Compound & Space group & Case & Method & Remark & Result & experiment \\
\hline
In6N2As3Sb & P3m1 & - & LAK & - & cell volume per atom 26 Å^3/atom & - \\
Ge3Si5 & Cm & +2% uniaxial strain along [100] & PBEsol & - & cell volume per atom 21 Å^3/atom & - \\
SrCaHf2O6 & #44 & - & PBE+U & without LO-TO splitting & highest-frequency Γ mode without LO–TO splitting 792 1/cm & - \\
YNi2P2 & #139 & - & PET-OMat-S (machine-learned potential) & - & enthalpy of formation -1.0 eV per atom & - \\
Zn3MoN4 & #26 & - & PET-OMAD-S (machine-learned potential) & - & transverse acoustic velocity vT in polycrystalline form 2.907 km/s; θD from elastic constants 419.3 K & - \\
SiPBr & #46 & - & PBE+D3(BJ) & doubtful & mean high-frequency relative permittivity 6.475; n_avg (long-wavelength limit, mean over directions) 2.545 & - \\
W2V2S5Te3 & Cm & +2.4% biaxial strain in the (100) plane, other dimensions held & rev-vdW-DF2 & - & electronic density of states near the Fermi level (within about 0.4 eV) 0.429 states/eV per atom & - \\
HfTa2C2Si & P3m1 & - & PBE & - & enthalpy of formation -0.6 eV per atom & - \\
HfZr3CN3 & Amm2 & -3.6% uniaxial strain along [001] & PET-OMat-S (machine-learned potential) & - & cell volume per atom 12 Å^3/atom & - \\
ordered Zr0.5Ti0.5O2 & #115 & - & HSE06 & - & computed band gap 3.9 eV & Zr0.5Ti0.5O2 (alloy, Pbcn): band gap 3.65 eV (diffuse reflectance at room temperature) \\
Sr3Ti2MnO9 & P63/mmc & - & PBE+U & - & enthalpy of formation -3.2 eV per atom & - \\
AlCu & #221 & in the unit cell of TiCu & PBEsol & without LO-TO splitting & highest-frequency Γ mode without LO–TO splitting 211 1/cm & - \\